We ran HSE06 hybrid DFT on Ca2La2MgTi3O12 [P1] and found that its computed band gap is 3.81 eV.
We ran DD-r2SCANH with spin-orbit coupling on TiSn₂O₄ [P4₂/mbc] and found that its computed band gap is 2.31 eV. Measurements on TiSn2O4 (P42/mbc) find an optical gap of 1.5 eV (roughly, the onset of the photovoltage, at an unstated temperature, by surface photovoltage spectroscopy, on a powder).
When cation-ordered rock-salt lithium orthoniobate is calculated with DD-RSH-CAM with spin-orbit coupling, the computed band gap is 7.07 eV.
We ran GW (G₀W₀@r2SCAN) on Cd2SnSiAs4 [I-4] (start: r²SCAN) and found that its computed band gap is 0.90 eV.
When Hg₂Tl₇ [C2/m] is calculated with r2SCAN+rVV10, the computed band gap is 0.00 eV.
We ran r2SCAN meta-GGA on Ho₄Zr₃O₁₂ [P-1] (remark: 4f levels left out) and found that its computed band gap is 4.72 eV.
We ran HSE06 hybrid DFT on Bi₈WSb₃S₁₆Br₄ [P-1] and found that its computed band gap is 0.41 eV.
We ran HSE06 hybrid DFT on strontium metasilicate (SrSiO₃) [Pm-3m] and found that its computed band gap is 4.73 eV.
When PdGeS3 [C2/m] is calculated with G0W0 with spin-orbit coupling, the computed band gap is 2.25 eV.
We ran r2SCAN meta-GGA on K₂NaAlAs₂ [Ibam] and found that its computed band gap is 1.65 eV.
We ran HSE06 hybrid DFT on KZrS₂F [P2₁/m] and found that its computed band gap is 2.58 eV.
We ran DD-RSH-CAM with spin-orbit coupling on YBi15O24 [Pm] and found that its computed band gap is 3.06 eV.
When Zn2Ga2O5 [R3m] is calculated with HSE06 hybrid DFT, the computed band gap is 3.01 eV.
When Nb2SeF14 [P21/c] is calculated with HSE06 hybrid DFT, the computed band gap is 6.95 eV.
We ran r2SCAN meta-GGA on CaPd₆As₄ [P-6m2] and found that its computed band gap is 0.00 eV.
When VRu₄Ga₃ [I4/mmm] is calculated with r2SCAN meta-GGA, the computed band gap is 0.00 eV.
When orthorhombic antimony triselenide (start: r²SCAN) is calculated with GW (G₀W₀@r2SCAN), the computed band gap is 1.46 eV. Experiment gives it a band gap of 1.18 eV (298 K).
We ran HSE06 hybrid DFT on olivine LFP and found that its computed band gap is 4.12 eV.
We ran DD-RSH-CAM with spin-orbit coupling on RbMgBO₃ [P2₁3] and found that its computed band gap is 8.94 eV.
When Hf₈Nb₂₄C₃₁O [Pm-3m] (no spin) is calculated with r2SCAN meta-GGA, the computed band gap is 0.00 eV.
We ran DD-RSH-CAM with spin-orbit coupling on LaSbS₃ [P2₁2₁2₁] and found that its computed band gap is 2.09 eV.
We ran HSE06 hybrid DFT on HgZn3S4 [I-42m] and found that its computed band gap is 2.42 eV.
We ran HSE06 hybrid DFT on SrBiO₃ [P2₁/c] and found that its computed band gap is 1.20 eV.
We ran r2SCAN meta-GGA on Tl₂GeO₃ [Cmc2₁] and found that its computed band gap is 2.79 eV.
We ran r2SCAN+rVV10 on HfCuSiAs [P4/nmm] and found that its computed band gap is 0.00 eV.
We ran HSE06 hybrid DFT on Sr₆ScCr(BO₃)₆ [R-3] and found that its computed band gap is 5.46 eV.
We ran HSE06 hybrid DFT on ZrSbSe [Pnma] and found that its computed band gap is 0.00 eV.
We ran HSEsol on CdZnSe₂ [P-4m2] and found that its computed band gap is 1.74 eV. Measurements on CdZnSe2 (alloy, F-43m) find a band gap of 2.1 eV (experimental value quoted from Adachi's 2009 compilation).
We ran r2SCAN0 on Cs₂₄SrPr₇O₂₄ [Cm] (remark: 4f levels left out) and found that its computed band gap is 1.52 eV.
We ran HSE06 hybrid DFT on Li4F3 [P4/nmm] and found that its computed band gap is 0.00 eV.
We ran HSE06 hybrid DFT on Ag₂MgGeO₄ [Pc] and found that its computed band gap is 2.16 eV.
When Ti3PtC2 [P63/mmc] is calculated with r2SCAN meta-GGA, the computed band gap is 0.00 eV.